First-principles data

Crystal & Space group & Case & Functional & Remark & Result & experiment \\
\hline
rhombohedral Na2Mn3BiO8 & R-3m, rhombohedral & - & PBE+U & - & highest spin moment of any atom 3.940 Bohr magnetons & - \\
orthorhombic ZrSi3O8 & Fmm2, orthorhombic & -1.5% biaxial strain in the (100) plane & DFT (PBEsol) & - & electron effective mass m* 0.69 m₀ & - \\
rhombohedral In3AlO6 & R3, rhombohedral & -2.4% biaxial strain in the (0001) plane & DFT (PBEsol) & - & perpendicular strain ε_⊥ along the (0001) normal 2.307 % & - \\
orthorhombic Nb3VS8 & Pmm2, orthorhombic & - & PBE+D3(BJ) & - & V/N 18.3 Å^3/atom & - \\
hexagonal AlInO3 & P63/mmc, hexagonal & on the lattice of ScInO3 & DFT (PBE) & - & calculated energy band gap 1.30 eV & - \\
tetragonal HfZr2SnS8 & I-4, tetragonal & - & DFT (PBEsol) & - & density ρ 5.023 g/cm³; ⟨d_NN⟩ 2.483 Å; lattice constant a 6.157 Å; c-axis lattice parameter 12.84 Å; average distance from the S site to the atoms in its nearest-neighbour shell 2.555 Å & - \\
monoclinic SnPb6Ge7 & C2, monoclinic & - & DFT (r2SCAN) & doubtful: it includes the strain energy of another functional's geometry & formation energy from the elements 0.20 eV/atom & - \\
CGeSi4 & P3m1 & - & rSCAN & doubtful: it includes the strain energy of another functional's geometry & formation energy from the elements 0.36 eV/atom & - \\
Na6CTe & Pmmm & - & PET-OMAD-S (machine-learned potential) & without LO-TO splitting & highest phonon wavenumber at q = 0 (without LO–TO splitting) 314 cm^-1 & - \\
trigonal Ga2AlN2Sb & P3m1, trigonal & - & rev-vdW-DF2 & - & V/N 16.2 Å^3/atom & - \\
trigonal Ga2AlN3 & P3m1, trigonal & +2.4% uniaxial strain along [0001] & PBE0@PBE & - & calculated energy band gap 4.06 eV & Ga2AlN3 (alloy, P63mc): band gap 4.09 eV (film, photoluminescence peak) \\
rhombohedral Cd2SeTe & R3m, rhombohedral & - & MACE-MPA-0 (machine-learned potential) & - & structural energy difference relative to the P-4m2 form -0.66 meV per atom & - \\
Tl2Y2S3O & Pm & +2% biaxial strain in the (001) plane & HSE06@PBE & - & calculated energy band gap 1.96 eV & - \\
Sc2O3 & R-3c & +2% uniaxial strain along [0001], other dimensions held & DFT (PBEsol) & - & ⟨d_NN⟩ 2.070 Å; smallest first-neighbour distance of scandium 2.070 Å; maximum first-shell bond length around scandium 2.202 Å & - \\
tetragonal KMgSb & P4/nmm, tetragonal & -4.5% biaxial strain in the (001) plane & rSCAN & - & electron effective mass m* 0.18 m₀ & - \\
trigonal Si6GeC5 & P31m, trigonal & - & PBEsol+D3(BJ) & - & reciprocal of the direction-averaged inverse hole effective mass 0.538 m₀ & - \\
ilmenite-type manganese metastannate & R-3, rhombohedral & at 6 GPa & DFT (PBEsol) & - & net magnetization 0.00 μB/atom & - \\
HfSnSe2S2 & - & 2D sheet, +0.8% uniaxial strain in its plane, at right angles to a shortest lattice vector & DFT (PBE) & - & lattice constant a 3.712 Å; b 6.661 Å; ⟨d_NN⟩ 2.585 Å; height difference Δz between the highest and lowest atoms 3.076 Å; smallest first-neighbour distance of hafnium 2.492 Å; maximum first-shell bond length around hafnium 2.783 Å & - \\
V3Al & Pm-3n & - & DFT (PBE) & doubtful: the average over energy may be far from the value at the Fermi level itself, and can even change the other way & density of states N(E) averaged over approximately E_F ± 0.2 eV 1.745 states/eV per atom & - \\
Ga4As3P & P-43m & - & B3LYP & - & calculated energy band gap 1.59 eV & Ga4As3P (alloy, F-43m): band gap 1.72 eV (film, photoluminescence) \\
cubic HfO2 & Fm-3m & at 9 GPa & GW (G₀W₀@PBEsol) & - & calculated energy band gap 5.44 eV & HfO2 (phase not stated) at ambient pressure: band gap 5.8 eV \\
monoclinic H2CdGeO4 & Pm, monoclinic & +1% biaxial strain in the (001) plane, other dimensions held & DFT (PBEsol) & - & ⟨d_NN⟩ 1.406 Å; maximum first-shell bond length around cadmium 2.834 Å & - \\
monoclinic NaAgSc2S4 & C2/m, monoclinic & at 1 GPa & DFT (PBEsol) & doubtful & electron effective mass m* 0.64 m₀ & - \\
orthorhombic HfZr2O6 & Immm, orthorhombic & at 7.5 GPa & DFT (LDA) & - & calculated lowest direct band-gap energy E_dir 3.677 eV & - \\
D022 titanium trialuminide & - & - & DFT (PBEsol) & - & density of states N(E) averaged over approximately E_F ± 0.2 eV 0.433 states/eV per atom; mean carrier speed at the Fermi energy 4.627 10⁵ m/s & - \\
rhombohedral BiIn2GaSe6 & R3, rhombohedral & - & DFT (PBE) & - & lattice constant a 7.011 Å; c-axis lattice parameter 18.95 Å; density ρ 6.067 g/cm³; ⟨d_NN⟩ 2.689 Å; smallest first-neighbour distance of selenium 2.639 Å; maximum first-shell bond length around selenium 3.027 Å & - \\
rhombohedral Si5C2Ge2Sn & R3m, rhombohedral & - & rSCAN & doubtful: it includes the strain energy of another functional's geometry & formation energy from the elements 0.48 eV/atom & - \\
MnFe2 & Fmmm & +4.5% shear strain between [001] and [100] & DFT (PBE) & - & ⟨d_NN⟩ 2.393 Å; smallest first-neighbour distance of iron 2.393 Å; maximum first-shell bond length around iron 2.518 Å & - \\
spinel calcium chromite & - & no spin & DFT (PBEsol) & - & E − E(FM start) 1362 meV per Cr atom & - \\
tetragonal Pb2TeS & P4/mmm, tetragonal & - & DFT (r2SCAN) & - & calculated lowest direct band-gap energy E_dir 0.311 eV & - \\
MnP-type iron monoarsenide & - & +1.6% biaxial strain in the (001) plane & DFT (PBEsol) & - & maximum first-shell bond length around arsenic 2.452 Å; perpendicular strain ε_⊥ along the (001) normal -1.252 % & - \\
tetragonal Gd2NiIn8 & P4/mmm, tetragonal & - & PBE+U & - & V/N 23.9 Å^3/atom & - \\